Simulation summary

Q: What does DFT (PBEsol) give for Fe4Cu5 (space group I4/mmm)?
A: The transverse sound velocity v$_t$ of the polycrystalline aggregate is 2.327 km/s and the Debye temperature from elastic constants is 347.9 K.

Task: estimate the DFT (PBEsol) result for Ba2Y2Ag2SeS5 (space group Cm).
Answer: transverse sound velocity v$_t$ of the polycrystalline aggregate 2.376 km/s and Debye temperature from elastic constants 273.2 K

Q: What does SG4 give for SnPb3Te4 (space group Pm-3m)?
A: The transverse sound velocity v$_t$ of the polycrystalline aggregate is 1.873 km/s and the Debye temperature from elastic constants is 194.1 K.

Task: estimate the DFT (PBEsol) result for Ag2MnSiS3Se (space group Cm).
Answer: transverse sound velocity v$_t$ of the polycrystalline aggregate 1.915 km/s and Debye temperature from elastic constants 232.4 K

Task: estimate the DFT (PBEsol) result for Sr$_2$HfS$_4$ (space group I4/mmm).
Answer: transverse sound velocity v$_t$ of the polycrystalline aggregate 2.652 km/s and Debye temperature from elastic constants 300.9 K

Task: estimate the MACE-MPA-0+D3(BJ) (machine-learned potential) result for K2NaSc3Se6 (space group Cm).
Answer: transverse sound velocity v$_t$ of the polycrystalline aggregate 2.566 km/s and Debye temperature from elastic constants 291.2 K

Task: estimate the HSE06 hybrid DFT result for RbSiH$_2$ (space group C2).
Answer: transverse sound velocity v$_t$ of the polycrystalline aggregate 1.339 km/s and Debye temperature from elastic constants 153.5 K

Task: estimate the PET-OMat-S+D3(BJ) (machine-learned potential) result for ordered SrTe$_{0.75}$S$_{0.25}$ (space group Pm$\bar{3}$m).
Answer: transverse sound velocity v$_t$ of the polycrystalline aggregate 2.273 km/s and Debye temperature from elastic constants 231.1 K

Task: estimate the optB86b-vdW result for Al$_3$AsSb$_2$ (space group I$\bar{4}$m2).
Answer: transverse sound velocity v$_t$ of the polycrystalline aggregate 2.787 km/s and Debye temperature from elastic constants 305.7 K

Q: What does r2SCAN meta-GGA give for rock-salt GaN (space group Fm$\bar{3}$m)?
A: The transverse sound velocity v$_t$ of the polycrystalline aggregate is 4.723 km/s and the Debye temperature from elastic constants is 736.9 K.
Experimentally, GaN (P63mc) has a transverse speed of sound of 4.444 km/s (single crystal, average of measured single-crystal elastic constants) and a Debye temperature of 600 K (298 K).

Q: What does PET-OMat-S (machine-learned potential) give for W$_2$CoIrNi$_2$Si$_6$ (space group Fmm2)?
A: The transverse sound velocity v$_t$ of the polycrystalline aggregate is 2.692 km/s and the Debye temperature from elastic constants is 368.1 K.

Task: estimate the SevenNet-l3i5 (machine-learned potential) result for Sc6Se3Te2O (space group C2/m).
Answer: transverse sound velocity v$_t$ of the polycrystalline aggregate 2.664 km/s and Debye temperature from elastic constants 324.9 K

Task: estimate the DFT (PBEsol) result for CaO3 (space group Aea2).
Answer: transverse sound velocity v$_t$ of the polycrystalline aggregate 2.961 km/s and Debye temperature from elastic constants 433.2 K

Task: estimate the HSE06 hybrid DFT result for Pt$_2$Ag$_3$Au$_3$ (space group Fmmm).
Answer: transverse sound velocity v$_t$ of the polycrystalline aggregate 1.605 km/s and Debye temperature from elastic constants 210.2 K

Task: estimate the HSE12 result for Sn$_2$Si$_2$CGe$_3$ (space group Amm2).
Answer: transverse sound velocity v$_t$ of the polycrystalline aggregate 3.085 km/s and Debye temperature from elastic constants 367.7 K

Q: What does DFT (PBEsol) give for Ba$_3$SrBi$_2$O (space group Immm)?
A: The transverse sound velocity v$_t$ of the polycrystalline aggregate is 1.861 km/s and the Debye temperature from elastic constants is 188.9 K.